Ni₂SnSb (P6̄m2, #187), (112̄0) slab, film 3.9 angstroms in thickness by vdW-DF (remark: doubtful) => density of states within about 0.2 eV of the Fermi energy 0.470 states/eV per atom
BaAuNiSn₂ (P4/nmm, #129), (100) slab, film 7.0 angstroms in thickness by PBEsol => surface energy per unit area 0.82 J m⁻²
BaMn₂Ge₂ (I4/mmm, #139), Y substituting for Ba, 1 of 5 replaced by PBEsol => a-axis length 4.025 Å, cell parameter along the c axis 11.71 Å, average bond length at the dopant site (8 nearest neighbors) 3.207 Å, relative change in mean atomic volume -5.844 %
Pb₄SnTe₅ (I4/mmm, #139) by PET-OMat-S (machine-learned potential) => average volume per atom 35.0 Å³/atom
Cd₆SnSi₅P₉As₃ (P1, #1), large pair separation by SevenNet-0 (machine-learned potential) => defect–defect interaction energy (negative if attractive) -0.001 eV
BaAgInP2 (C2/m), (110) surface, 8.1 Å film by r²SCAN+D4 => ionization energy 3.44 eV
Cs₂PtSSe (Imm2, #44), neutral S antisite on the Se site, 35-atom simulation cell, with respect to the elemental phases by PBEsol => formation energy E_f -0.16 eV
Au₄Bi₄O₄Se₃S (Imm2, #44) by PBEsol => ΔEf -0.65 eV/atom
InGa₂Al₅N₈ (P4̄m2, #115), neutral N vacancy (next to 2 Al, 1 Ga and 1 In), 32-atom supercell by MGGAC => total spin magnetic moment of the cell 1.005 μ_B, maximum local spin moment 0.123 μ_B
Ca₂LaFeO₆ (R3̄, #148), neutral O vacancy, 40-atom supercell by r²SCAN (remark: not the ground state) => theoretical electronic gap between occupied and empty levels 0.000 eV
PdCuZnAl (P4mm, #99), (110) slab, film 8.6 angstroms in thickness by PBEsol => density of states within about 0.2 eV of the Fermi energy 0.340 states/eV per atom
LaNi2SnP (P4/nmm) by HSEsol => density of states within about 0.2 eV of the Fermi energy 0.453 states/eV per atom
Cr₂Ru (Fd3̄m, #227), neutral Cr vacancy, in the ruthenium-rich limit, using a cell of 24 atoms by PET-OMAD-S (machine-learned potential) => formation energy E_f 1.49 eV
CuAl2-type Ta₂Ni (I4/mcm, #140), In substituting for Ni, 1 of 8 replaced by r²SCAN => substitutional energy 2.23 eV
Ba₃NbFe₂O₉ (P3̄m1, #164), Rh substituting for Fe, 1 of 4 replaced by PBEsol => density of states within about 0.4 eV of the Fermi energy 0.246 states/eV per atom, near-EF spin polarization -33.80 %, total spin magnetic moment of the cell 13 μ_B, maximum local spin moment 3.604 μ_B
iron disilicide (FeSi₂) (P4/mmm, #123), Nb substituting for Si, 1 of 16 replaced by MACE-MPA-0 (machine-learned potential) => substitutional energy 0.88 eV
TiNiAl₂ (Cmcm, #63) by MACE-MPA-0 (machine-learned potential) => bulk elastic modulus 112 GPa
Zn₂In₂S₅ (R3m, #160), Br substituting for S (next to 1 Zn), 1 of 20 replaced by PET-OMat-S+D3(BJ) (machine-learned potential) => substitutional energy 0.08 eV
Zr₃SiN (Cmcm, #63), (100) slab, film 3.4 angstroms in thickness by HSE06 => density of states within about 0.2 eV of the Fermi energy 0.662 states/eV per atom
Zn₂GeSiAs₄ (I4̄, #82) by WC => average electron effective mass 0.04 m₀
indium bismuthide (InBi) (P4/nmm, #129), Sn substituting for Bi, 1 of 16 replaced by HSE06 => density of states within about 0.4 eV of the Fermi energy 0.287 states/eV per atom
NaAcTe₂ (R3̄m, #166), neutral interstitial Ac, 28-atom supercell by r²SCAN => displacement d_max of the most displaced host atom 3.095 Å
Ba3Mn2WO9 (P-3m1), neutral O vacancy (next to 1 Mn and 1 W), 30-atom cell, from the pure elements by BEEF-vdW (remark: doubtful: it includes the strain energy of another functional's geometry) => formation energy E_f 4.84 eV
SrLaCuTe₃ (P2₁/m, #11), (010) slab, film 6.6 angstroms in thickness by PBEsol => theoretical minimum direct band gap 0.861 eV
CdZn2Te3 (Cc) by r²SCAN => a-axis length 7.659 Å, b-axis length 13.30 Å, cell parameter along the c axis 7.643 Å
Ti₃Ta₂NbRu₆ (P4mm, #99) by r²SCAN => density of states within about 0.4 eV of the Fermi energy 0.984 states/eV per atom
lead metastannate (PbSnO₃) (C2/c, #15), S substituting for O (site 1 of 3), 1 of 24 replaced by HSE06 => theoretical largest Eg near the Fermi energy 2.012 eV, theoretical electronic gap between occupied and empty levels 2.012 eV; vs measured: undoped PbSnO3 (Fd-3m): band gap = 2.8 eV (powder, UV-vis diffuse reflectance)
Ca2CdBi2 (Cmc21), (100) surface, 9.5 Å film by r²SCAN => CBM depth below vacuum 3.46 eV
BaSrW2O8 (I-4) by PBEsol => direction-averaged optical dielectric constant 3.610, direction-averaged n(0) 1.900, birefringence (ne − no) 0.008
V5Se4 (I4/m), Cd substituting for V (7-fold site), 1 in 15 by PET-MAD-S 1.6 (machine-learned potential) => substitutional energy 2.02 eV
Ca₅AuZn₄ (P4/mmm, #123) by vdW-DF-C09 => density of states within about 0.4 eV of the Fermi energy 0.657 states/eV per atom, polycrystalline shear modulus in the Voigt-Reuss-Hill approximation 24.42 GPa, E_Hill 61.89 GPa, elastic constant C11 62.18 GPa, elastic constant C12 37.40 GPa, elastic constant C13 35.53 GPa
Sr₂ScBiO₆ (R3̄, #148), (112̄0) slab, film 11.6 angstroms in thickness by PBEsol => ionization energy 6.00 eV